{"formula": "Cu4Pd5", "sg": "I4/mmm", "case": "+2% (100) biaxial strain", "xc": "r2SCAN+SOC", "average DOS within approximately ±0.2 eV of the Fermi level [states/eV per atom]": 0.699}
{"formula": "GeWSSe3", "sg": "Pm", "xc": "r2SCAN+rVV10", "average DOS within approximately ±0.2 eV of the Fermi level [states/eV per atom]": 0.207}
{"formula": "SnRhTe", "sg": "P2_1/c", "xc": "PET-OMat-S (machine-learned potential)", "mean atomic volume [Å^3/atom]": 23.1}
{"formula": "NiAgGe2", "sg": "P21/m", "xc": "DFT (LDA)", "remark": "doubtful: it includes the strain energy of another functional's geometry", "enthalpy of formation [eV atom⁻¹]": 0.02}
{"formula": "InAuNi4", "sg": "C2/m", "xc": "SCAN", "average DOS within approximately ±0.2 eV of the Fermi level [states/eV per atom]": 1.229}
{"formula": "InSrBaSbO6", "sg": "F-43m", "xc": "DFT (LDA)", "remark": "doubtful: it includes the strain energy of another functional's geometry", "enthalpy of formation [eV atom⁻¹]": -2.54}
{"formula": "GaNi7As2", "sg": "I4/mmm", "case": "-1% (001) biaxial strain", "xc": "DFT-r2SCAN", "average DOS within approximately ±0.2 eV of the Fermi level [states/eV per atom]": 0.417, "E(ε) − E(0) [meV atom⁻¹]": 1.456, "average in-plane stress (tensile positive) [GPa]": -1.813}
{"formula": "Al2Ga2Lu", "sg": "I4/mmm", "case": "+1% (001) biaxial strain", "xc": "DFT-PBEsol", "remark": "doubtful", "E(ε) − E(0) [meV atom⁻¹]": 1.307}
{"formula": "PuLi3O4", "sg": "I4/mmm", "xc": "TM", "remark": "doubtful", "average DOS within approximately ±0.2 eV of the Fermi level [states/eV per atom]": 0.339, "DOS spin polarization near E_F [%]": 100}
{"formula": "CO2", "sg": "C2221", "expt.": "CO2 (Pa-3): volume 14.82 Å³/atom (150 K, diffraction)", "xc": "DFT-r2SCAN", "mean atomic volume [Å^3/atom]": 7.9}
{"formula": "WBa2O5", "sg": "Pnma", "case": "+0.5% (001) biaxial strain", "xc": "PET-OMAD-S (machine-learned potential)", "mean atomic volume [Å^3/atom]": 15.2}
{"formula": "NiPt4Mn3", "sg": "Cmmm", "case": "[100] axis strained uniaxially by +2.4%", "xc": "MACE-MPA-0 (machine-learned potential)", "E(ε) − E(0) [meV atom⁻¹]": 2.500, "σ_uniaxial (tensile > 0) [GPa]": 2.232}
{"formula": "ordered Cd0.5Zn0.5Se", "sg": "P3m1", "xc": "SCAN", "hole effective mass m_h* harmonically averaged over directions [m0]": 0.308}
{"formula": "AuIr2Zr", "sg": "P4/mmm", "xc": "vdW-DF-cx", "Θ_D (elastic) [K]": 349.0}
{"formula": "Pb3Pt2", "sg": "P-3m1", "xc": "r2SCAN+SOC", "mean atomic volume [Å^3/atom]": 24.3}
{"formula": "MnB2", "sg": "P6/mmm", "case": "[0001] axis strained uniaxially by +2.4%", "expt.": "unstrained MnB2 (P6/mmm): a = 3.009, c = 3.039 Å, density 5.3 g/cm³", "xc": "DFT-PBEsol", "a-axis lattice constant [Å]": 2.973, "lattice parameter c [Å]": 2.950, "D_calc [g cm⁻³]": 5.627, "mean NN distance [Å]": 1.899, "shortest Mn–X distance (X in the first shell) [Å]": 2.263, "distance from Mn to its farthest first-shell neighbor [Å]": 2.263}